DFT results

When In₈PAs₄Sb₃ in R3m is calculated with DFT (r2SCAN), the density is 5.472 g/cm^3, the average nearest-neighbor distance is 2.673 angstrom, the unit cell dimension a is 4.421 angstrom, the lattice parameter c is 86.82 angstrom and the ⟨dNN⟩ (In site, 4-fold coordination) is 2.711 angstrom.
When La₅Cd₂Sn in I4/mcm ((001) biaxial strain, ε = -2.4%) is calculated with DFT (r2SCAN), the unit cell dimension a is 8.608 angstrom, the lattice parameter c is 13.75 angstrom, the density is 6.766 g/cm^3, the average nearest-neighbor distance is 3.263 angstrom, the minimum distance from La to its nearest neighbors is 3.281 angstrom and the maximum first-shell bond length around lanthanum is 3.457 angstrom.
When Ba₃ZnP₂O in P4/mmm (at 4.5 gigapascals) is calculated with GW (G0W0@r²SCAN), the theoretical lowest direct bandgap is 1.111 eV.
When SnHg5S6 in P2/m is calculated with DFT (r2SCAN), the density is 8.481 g/cm^3, the average nearest-neighbor distance is 2.733 angstrom, the unit cell dimension a is 6.816 angstrom, the lattice constant b is 3.923 angstrom, the lattice parameter c is 9.622 angstrom and the conventional-cell β is 90.02 deg.
When NiAgPd₂In₂ in P3m1 is calculated with PET-MAD-S 1.6 (machine-learned potential), the atomic volume is 16 Å^3/atom.
When Ba₂Al₂O₅ in Immm is calculated with DFT (r2SCAN), the formation energy from the elements is -2.9 eV atom⁻¹.
When HfSnPt₂S₈ in P2/m is calculated with GW (G0W0@PBEsol), the theoretical lowest direct bandgap is 1.939 eV.
We ran DFT-PBEsol on Na₂TlSbO₄ in I4̄2m and found that its atomic volume is 17 Å^3/atom.
We ran r²SCAN+D3(BJ) on HfTa2Pt2S10 in C2/m (+1.5% biaxial strain in the (001) plane) and found that its atomic volume is 20 Å^3/atom.
We ran MACE-MPA-0 (machine-learned potential) on MoFe₄Au in F4̄3m ((001) biaxial strain, ε = +1%) and found that its strain energy is 2.323 meV/atom and its mean in-plane normal stress in the tension-positive convention is 2.849 GPa.
When Rb4O8ICl3 in Imm2 (+2% uniaxial strain along [010]) is calculated with DFT-PBEsol (remark: doubtful), the average electron effective mass is 0.81 m₀.
We ran DFT-PBEsol on Hf3ZrO2Te2 in P3m1 and found that its formation energy from the elements is -1.4 eV atom⁻¹.
We ran DFT (r2SCAN) on Ag2AuSn in P3m1 (on the lattice of Ag2CuSn) (remark: doubtful) and found that its average band velocity magnitude at EF is 9.924 10⁵ m/s.
We ran PBEsol+DMFT on CrFePt₆ in P4/mmm and found that its highest long-lived on-site d-electron moment in the paramagnetic (PM) phase is 3.609 μ_B and its max. d-shell μ_inst is 3.833 μ_B.
We ran hybrid DFT (HSE06) on NaLiRaSnS₄ in I4̄ and found that its density is 4.028 g/cm^3, its average nearest-neighbor distance is 2.571 angstrom, its unit cell dimension a is 7.029 angstrom, its lattice parameter c is 8.392 angstrom and its ⟨dNN⟩ (S site, 3-fold coordination) is 2.560 angstrom.
When MgCdS2 in P3m1 (+2% biaxial strain in the (10-10) plane) is calculated with MS1, the theoretical band gap is 2.4 eV.
When PbSi₄C₇ in Amm2 is calculated with PET-OMat-S (machine-learned potential) (remark: doubtful: it includes the strain energy of another functional's geometry), the formation energy from the elements is 1.1 eV atom⁻¹.
When Hf₄N in Cmce is calculated with MACE-MPA-0 (machine-learned potential), the atomic volume is 19 Å^3/atom.
When TaTi₂Cr₄Mo in Pmmm is calculated with MACE-MPA-0 (machine-learned potential) (remark: without LO-TO splitting), the maximum zone-center phonon frequency (no LO-TO splitting) is 239 cm-1.
We ran RS-DDH on C₇H₈N₄S in P2₁ (-3% biaxial (001) strain at constant perpendicular cell length) and found that its theoretical lowest direct bandgap is 5.018 eV.
When Co3Pt2Ni3 in R-3m is calculated with MACE-MPA-0 (machine-learned potential), the lowest optical-branch frequency at the BZ center (negative for an imaginary mode) is 36.83 cm-1.
When zircon-type scandium vanadate in I4₁/amd (-2.4% uniaxial deformation along [001]) is calculated with PET-MAD-S 1.6 (machine-learned potential), the atomic volume is 12 Å^3/atom. In the lab, unstrained ScVO4 (I41/amd) shows a volume of 11.79 Å³/atom (296 K, diffraction).
We ran PBEsol+SOC on TiCoGe in P-62m (at 10 GPa) and found that its density of states within about 0.2 eV of the Fermi energy is 0.829 states/eV per atom and its maximum absolute local orbital moment is 0.011 μ_B.
When Zn₆S₅Te in C2 is calculated with DFT (LDA) (remark: doubtful: it includes the strain energy of another functional's geometry), the formation energy from the elements is -0.8 eV atom⁻¹.